Computed values

crystal	symmetry	system	theory	calculated smallest direct gap [eV]	measured
gallium nitride (GaN)	-	nanosheet	PBE0@PBE	4.584	-
Al2PSb	R3m	-	GW (G₀W₀@PBE)	1.200	-
Zn2SSe	P3m1	+2% biaxial strain in the (0001) plane	PW91	1.424	-
InAlP2	P-4m2	+1% uniaxial strain along [001], other dimensions held	revPBE+D3(BJ)	1.849	Al0.5In0.5P (alloy, F-43m): smallest direct gap 2.61 eV (film, 6e+17 carriers per cm³, p-type cladding layer in laser structure, photoreflectance)
KPb2PBr2	P-6m2	at 2 GPa	HSE06@PBE	0.771	-
Cd4SSe2Te	Pmm2	-	DFT-PBEsol	0.409	-
orthorhombic perovskite lanthanum scandate	-	+4.5% uniaxial strain along [100]	DFT-r2SCAN	4.346	unstrained LaScO3 (Pnma): band gap 6.0 eV (onset of optical conductivity)
GeSi5	P2/m	-	PW91	0.685	-
Ga3AlN4	P3m1	-	PW91	2.185	Ga3AlN4 (alloy, P63mc): band gap 3.95 eV (film, 106 nm, 300 K, spectroscopic ellipsometry)
Sn3CdO4	C2/m	+2.4% biaxial strain in the (001) plane	DFT (LDA)	1.041	-
InAl3O6	R3	-2% biaxial strain in the (0001) plane	HSE06@PBE	5.727	-
GeHf2O6	C222	+1% biaxial strain in the (100) plane	DFT-PBE	4.456	-
Pb2HfZrO6	P4mm	+0.8% biaxial strain in the (110) plane	DFT-PBE	2.486	-
Mg3ZnO4	R-3m	-	HSEsol	5.110	-
ScInYN3	P-3m1	+1.5% biaxial strain in the (0001) plane	DFT-PBE	1.050	-
LiInCl2	P4/mmm	-	DFT (LDA)	2.502	-